Computed values

the study of adsorption in HSE06 (starting from r2SCAN's structures) predicts that a Ga5As3Te3(0 1 0) slab [No. 25] has an adsorption energy of CO by HSE06 of -0.29 eV.
DFT (PBEsol) predicts that the (111) surface of CoNi3Si4 [Pm] (no spin) has a surface energy of 2.1 J/m².
DFT (r2SCAN) predicts that the (103) surface of TaCo2B2 [I4/mmm] (no spin) has a work function of 4.7 eV.
HSE06, as a correction to r2SCAN+rVV10 gives an olivine-type CdLiAsO4(2 0 1) slab (remark: about 0.5 eV less on a face of like energy) an ionisation energy by HSE06 of 7.81 eV and an electron affinity by HSE06 at the most stable face of 3.52 eV.
r2SCAN+rVV10 gives InCuTi2 [No. 123] a formation energy of -0.2 eV per atom.
r2SCAN+rVV10 gives a Sc2TeSe2(0 1 1) slab [No. 71] an ionization energy of 5.8 eV.
r2SCAN+rVV10 predicts that a double hexagonal close-packed lanthanum metal(10-13) slab (remark: perhaps lowered by a distortion) has a surface energy of 0.9 J/m².
r2SCAN+rVV10 gives PtPd2Ti2 [No. 63] a shear modulus of 44 GPa and a Young's modulus of 123 GPa.
r2SCAN+rVV10 predicts that NdKTe2 [No. 166] has a formation energy of -1.7 eV per atom.
r2SCAN+U+rVV10 predicts that MnCa2F6 [No. 139] has a shear modulus of 32 GPa and a Young's modulus of 87 GPa.
When CeIn3 (Pm-3m) is measured, the volume is 25.80 Å³/atom (diffraction). DFT (r2SCAN) predicts that CeIn3 [Pm-3m] has a volume of 26 Å³ per atom.
DFT (r2SCAN) gives Mn3Sr2O8 [No. 166] a density of 4.75 g/cm³, an energy above competing phases of 95 meV/atom and a cohesive energy of 5.17 eV/atom.
DFT (r2SCAN) gives IrLaO4 [No. 14] a formation energy of -2.0 eV per atom.
r2SCAN+rVV10 gives BiY3S6 [No. 11] an electrons' least distance to the next band, among the states near their edge of 0.43 eV, an electron mass in the lightest direction of 0.50 mₑ, an electron mass in the heaviest direction of 1.79 mₑ, a distance from the electrons' edge to the other spin's of 0.00 eV, an electrons' distance to the next band at their edge of 0.65 eV and a holes' least distance to the next band, among the states near their edge of 0.27 eV.
r2SCAN+rVV10 gives calcium monoaluminate [No. 11] a calculated band gap of 5.7 eV.
r2SCAN+U+rVV10 predicts that GaBiO3 [No. 62] has a formation energy of -1.7 eV per atom.